Calculated properties

1. Bi<sub>2</sub>S<sub>7</sub>Sr<sub>2</sub> in Imma, no. 74: DFT-LDA (remark: doubtful: it includes the strain energy of another functional's geometry) E<sub>f</sub> -0.95 eV atom⁻¹
2. GeSc<sub>2</sub>Se<sub>2</sub>Te<sub>2</sub> in R-3m, no. 166: SevenNet-l3i5 (machine-learned potential) volume 29.8 Å^3/atom
3. AlGaInSb<sub>3</sub> in Cm, no. 8, ε_[001] = -3%, uniaxial: HSE distance from antimony to the furthest atom in its first coordination sphere 2.822 Å, average strain perpendicular to the loading direction 0.994 %
4. PbTe<sub>2</sub>Zn in R3m, no. 160, +2% equibiaxial strain in (0001): r2SCAN+D3(BJ) calculated E<sub>g</sub> (direct) 0.929 eV
5. ordered Mg<sub>0.5</sub>Hg<sub>0.25</sub>Zn<sub>0.25</sub>S in I-42m, no. 121, +1.5% [100]/[001] shear strain: SCAN+rVV10 calculated band-gap energy 2.07 eV
6. Mo<sub>3</sub>NbS<sub>8</sub> in Imm2, no. 44: HSE06+D3(BJ) (remark: doubtful: it includes the strain energy of another functional's geometry) E<sub>f</sub> -1.09 eV atom⁻¹
7. C<sub>10</sub>H<sub>2</sub>F<sub>4</sub>O<sub>2</sub>S in P-1, no. 2, under 2 GPa pressure: r2SCAN+D3(BJ) volume 10.4 Å^3/atom; vs measured: C10H2F4O2S (P-1) at ambient pressure: volume 11.88 Å³/atom (120 K, diffraction)
8. Mn4NiC2As in P-6m2, +1.6% biaxial strain in the (11-20) plane: GGA-PBEsol net magnetic moment μ 1.05 μ_B/atom
9. TiVS4 in P-3m1, on the lattice of HfVS4: PBEsol+DMFT max. long-lived d moment (PM state) 0.922 Bohr magnetons, maximum short-time (τ = 0) d-shell moment 1.923 Bohr magnetons, quasiparticle mass enhancement factor m*/m<sub>b</sub> 1.817
10. Co<sub>3</sub>Fe<sub>2</sub>Pt in P-3m1, no. 164, ε_[0001] = -2.4%, uniaxial: EAM (force field) volume 11.3 Å^3/atom
11. Pb<sub>4</sub>Se<sub>5</sub>Sn in R-3m, no. 166, ε_[1-100] = +1.2%, uniaxial: GGA-PBEsol volume 28.1 Å^3/atom
12. Cl<sub>4</sub>FNa<sub>2</sub>Ti in P4/mmm, no. 123: DFT-LDA (remark: doubtful: it includes the strain energy of another functional's geometry) E<sub>f</sub> -2.26 eV atom⁻¹
13. PSeV in Immm, no. 71, +2.25% equibiaxial strain in (001): r²SCAN calculated band-gap energy 0.00 eV
14. Al<sub>3</sub>Ga<sub>2</sub>P<sub>8</sub>Sc<sub>3</sub> in Cmm2, no. 35, +1.6% biaxial (001) strain at constant perpendicular cell length: TPSS m<sub>h</sub>* (harmonic average over directions) 1.495 m_0
15. Bi<sub>2</sub>S<sub>3</sub> in P2<sub>1</sub>/m, no. 11: HSE calculated band-gap energy 1.77 eV; vs measured: Bi2S3 (Pnma): band gap 1.3 eV (direct)
16. N<sub>2</sub>TeZr<sub>2</sub> in P6<sub>3</sub>/mmc, no. 194: PET-OMAD-S (machine-learned potential) volume 16.3 Å^3/atom
17. MgMnSe<sub>2</sub> in P-4m2, no. 115, +2% equibiaxial strain in (001): mTASK m<sub>h</sub>* (harmonic average over directions) 0.605 m_0
18. AlNi<sub>4</sub>W in F-43m, no. 216, using the WMn<sub>4</sub>Al cell parameters: GGA-PBEsol calculated band-gap energy 0.00 eV
19. Ge3Se in Cmcm: GGA-PBEsol Debye temperature Θ<sub>D</sub> from the average sound velocity 246.8 K
20. Ca<sub>2</sub>SiTe<sub>4</sub> in Imma, no. 74, Imma ordering, 62% unlike pairs: GGA-PBEsol volume 29.4 Å^3/atom
21. C<sub>4</sub>H<sub>5</sub>N<sub>3</sub>O<sub>2</sub> in P1, no. 1, under 8 GPa pressure: r2SCAN+D3(BJ) m<sub>h</sub>* (harmonic average over directions) 1.368 m_0
22. Cu<sub>4</sub>La<sub>3</sub>Pd<sub>4</sub> in Immm, no. 71, ε_[100] = +1.5%, uniaxial: HSE density of states within about 0.4 eV of the Fermi energy 0.357 states/eV per atom, E<sub>strain</sub> 1.125 meV atom⁻¹, uniaxial tensile stress (negative in compression) 1.268 GPa
23. LiCd2InSe4 in I-42m, -1.5% biaxial strain in the (001) plane: DFT-LDA calculated E<sub>g</sub> (direct) 0.917 eV
24. AgCsO<sub>2</sub> in Pmmm, no. 47: MACE-MPA-0 (machine-learned potential) bulk modulus 37 GPa
25. ordered Cd<sub>0.375</sub>Hg<sub>0.25</sub>Zn<sub>0.375</sub>S in P3m1, no. 156, ε_[0001] = -1.5%, uniaxial: Stillinger-Weber (force field) volume 22.7 Å^3/atom
26. Br<sub>2</sub>Cd, 2D form: r²SCAN avg. NN distance r<sub>NN</sub> 2.798 Å, thickness excluding van der Waals radii 3.129 Å, cell length a 4.018 Å, avg. NN distance at the Br site (3 neighbors) 2.798 Å
27. CoV in Pm-3m, -1% uniaxial strain along [110]: PBEsol+DMFT max. long-lived d moment (PM state) 0.727 Bohr magnetons, maximum short-time (τ = 0) d-shell moment 1.953 Bohr magnetons, quasiparticle mass enhancement factor m*/m<sub>b</sub> 2.015
28. AlBa<sub>2</sub>NbO<sub>6</sub> in Fm-3m, no. 225, +2% equibiaxial strain in (111): HSE (remark: doubtful: the result may have an error that comes from the set-up or the analysis) m<sub>h</sub>* (harmonic average over directions) 1.253 m_0
29. Y3Ni4As4 in Immm: HSEsol calculated band-gap energy 0.00 eV
30. delafossite AgInO<sub>2</sub> in R-3m, no. 166, +1.12% [1-100]/[11-20] shear strain: HSE calculated band-gap energy 1.63 eV; vs measured: unstrained AgInO2 (R-3m): band gap 2.0 eV
31. Ba<sub>2</sub>Fe<sub>3</sub>O<sub>9</sub>Sr in P-3m1, no. 164, +1.5% [11-20]/[1-100] shear strain: r²SCAN calculated band-gap energy 0.00 eV
32. Ti3Pt in Pm-3n: PBEsol+SOC density of states within about 0.2 eV of the Fermi energy 1.281 states/eV per atom